First-principles data

[r2SCAN] Sc5MgIn2 (Amm2): bulk modulus K = 64 GPa
[r2SCAN+rVV10] Bi₂PrO₄Br (P4/mmm): bulk modulus K = 74 GPa
[r2SCAN] B2 AlRu: bulk modulus K = 222 GPa; vs experimental value: bulk modulus 208 GPa (polycrystal, experimental column of Table 8)
[r2SCAN] Ti9SnO20 (C2/m): bulk modulus K = 202 GPa
[r2SCAN+rVV10] Ga₂CuLiTe₄ (I4̄): bulk modulus K = 44 GPa
[r2SCAN] D022-Ga₃Ti (I4/mmm): bulk modulus K = 113 GPa
[r2SCAN] Hg₃SeS₂ (Cc): bulk modulus K = 55 GPa
[r2SCAN] U2Ru3P (R-3m): bulk modulus K = 213 GPa
[r2SCAN] Al₃Ag (Pmmn): bulk modulus K = 99 GPa
[r2SCAN+rVV10] BeHgS₂ (Pna2₁): bulk modulus K = 79 GPa
[r2SCAN+rVV10] Cd4ZnSe5 (I-4): bulk modulus K = 57 GPa
[r2SCAN] PaMn₃O₆ (P1): bulk modulus K = 121 GPa
[r2SCAN+rVV10] Zn₂CdMg₂Te₅ (C2): bulk modulus K = 44 GPa
[r2SCAN+U] AgMnO2 (C2/m): bulk modulus K = 122 GPa
[r2SCAN] ScZr2N3 (C2/m): bulk modulus K = 247 GPa
[r2SCAN] TiBe (Pm-3m): bulk modulus K = 130 GPa
[r2SCAN+rVV10] SrTeO₄ (P2₁/c): bulk modulus K = 55 GPa
[r2SCAN] KLiP2O6 (C2/c): bulk modulus K = 37 GPa
[r2SCAN+rVV10] kesterite SnZnCu₂Se₄: bulk modulus K = 68 GPa
[r2SCAN] CuPd₄Fe₃ (P4/mmm): bulk modulus K = 177 GPa
[r2SCAN] orthorhombic perovskite GaYO₃: bulk modulus K = 201 GPa
[r2SCAN] Mo₄Nb (R3̄m): bulk modulus K = 253 GPa
[r2SCAN+rVV10] K₄(C₄H₄O₆)₂·H₂O (C2): bulk modulus K = 29 GPa
[r2SCAN] Zr₂S (Pnnm): bulk modulus K = 136 GPa